{"formula": "NbWSSe3", "sg": "P3m1", "case": "+1% biaxial strain in the (0001) plane", "xc": "LDA", "density of electronic states g(E) within roughly 0.2 eV on either side of the Fermi level [states/eV per atom]": 0.463}
{"formula": "SnSiO4", "sg": "Cmmm", "xc": "PBE", "hole effective mass mh* harmonically averaged over directions [m₀]": 1.411}
{"formula": "SiSe2", "sg": "P6222", "xc": "PET-OMat-S+D3(BJ) (machine-learned potential)", "formation energy [eV atom⁻¹]": -0.1, "experimental value": "SiSe2 (Ibam): formation enthalpy -180 kJ/mol (298 K, thermochemical tables)"}
{"formula": "Bi₂O₂Se", "sg": "#139", "case": "-1.6% uniaxial strain along [001]", "xc": "PBE+D3(BJ)", "strain energy [meV per atom]": 1.758, "σ (uniaxial, tension positive) [GPa]": -1.750}
{"formula": "CrVSe₂", "sg": "#12", "case": "+2.4% uniaxial strain along [010], other dimensions held", "xc": "PBE", "mean distance to the closest neighbouring atom [Å]": 2.583, "shortest Cr nearest-neighbour distance [Å]": 2.571, "longest center-to-vertex distance in the Cr coordination polyhedron [Å]": 3.002}
{"formula": "Sc2InAlN4", "sg": "R-3m", "xc": "PBEsol", "min. optical phonon freq. at Γ (imag. as negative) [cm-1]": 118.9, "average high-frequency dielectric constant": 8.518, "mean long-wavelength refractive index": 2.918, "signed birefringence (nε − nω)": -0.038}
{"formula": "Si6GeSn5", "sg": "Cm", "xc": "SCAN", "volume per atom [Å^3/atom]": 28}
{"formula": "CdBe₃S₂Te₂", "sg": "#160", "case": "on the lattice of Be3ZnS2Te2", "xc": "B3LYP", "calculated smallest direct gap [eV]": 2.825}
{"formula": "AlSb", "sg": "#63", "xc": "LDA", "remark": "doubtful: it includes the strain energy of another functional's geometry", "ΔE relative to the ZB phase [meV per atom]": 138.7}
{"formula": "GaAl4As5", "sg": "Cm", "xc": "r2SCAN", "unit-cell parameter a [Å]": 13.31, "cell length b [Å]": 4.016, "lattice parameter c [Å]": 9.828, "mass density [g/cm^3]": 4.014, "mean distance to the closest neighbouring atom [Å]": 2.456, "cell angle beta (conventional cell) [degrees]": 119.5}
{"formula": "Ni₃Pt₂CoSi₆", "sg": "#99", "case": "+1% biaxial strain in the (001) plane", "xc": "r2SCAN", "calculated band-gap energy [eV]": 0.0}
{"formula": "PbCdIn₃Ca₃", "sg": "#166", "case": "on the lattice of Ca3La3CdPb", "xc": "RPBE", "density of electronic states g(E) within roughly 0.2 eV on either side of the Fermi level [states/eV per atom]": 0.648}
{"formula": "NbFeS₄", "sg": "#187", "xc": "LDA", "magnetization M [μ_B/atom]": 0.2}
{"formula": "ordered Ge₀.₂₅Si₀.₇₅O₂", "sg": "#5", "xc": "SCAN", "hole effective mass mh* harmonically averaged over directions [m₀]": 2.467}
{"formula": "CsCl-type LiBr", "xc": "TPSS", "calculated band-gap energy [eV]": 3.3, "experimental value": "LiBr (Fm-3m): band gap 7.9 eV"}
{"formula": "FeRu₂Si", "sg": "#225", "xc": "r2SCAN", "magnetization M [μ_B/atom]": 1.0}